DFT results

HSE06 gives Na2RuI6 [R-3] a total magnetic moment per atom of 0.22 μB per atom.
PET-MAD-S 1.6 (machine-learned potential) predicts that Ba2Zn4Al2SiGe [Amm2] (-0.75% [001] uniaxial strain) has a softest optical mode frequency at q = 0 (negative if unstable) of 40.07 1/cm.
r2SCAN predicts that Ti3Au [I4/mmm] has a cell volume per atom of 16.7 A^3/atom. When Ti3Au (Pm-3m) is measured, the volume is 17.83 Å³/atom (diffraction).
SCAN+rVV10 gives Al3InS6 [Cm] (+3% biaxial strain in the (001) plane, other dimensions held) a calculated minimum vertical band gap of 2.942 eV.
PBEsol gives c-BAs (under biaxial strain of -1% in the (110) plane) a softest optical mode frequency at q = 0 (negative if unstable) of 697.2 1/cm, a κ_l,avg (300 K) of 1234 W/(m·K) and an orientation-averaged phonon thermal conductivity at room temperature for isotopically pure material of 1418 W/(m·K). Measurements on BAs (zincblende, F-43m) find a thermal conductivity of 1000 W/(m K) (single crystal, grown by chemical vapor transport).
LDA gives TiHfZr2 [P4/mmm] (lattice fixed to that of ScHfZr2) a density of electronic states g(E) within roughly 0.2 eV on either side of the Fermi level of 1.724 states/eV per atom and a Fermi velocity averaged over the Fermi surface of 3.516 10⁵ m/s.
PET-OMat-S (machine-learned potential) gives PdNiGeSi [Pmn2_1] a softest optical mode frequency at q = 0 (negative if unstable) of 93.12 1/cm.
HSE06 gives Mg2Pb3S3Se2 [R-3m] (under biaxial strain of -1% in the (10-10) plane) a (10-10) out-of-plane strain of 0.946 %.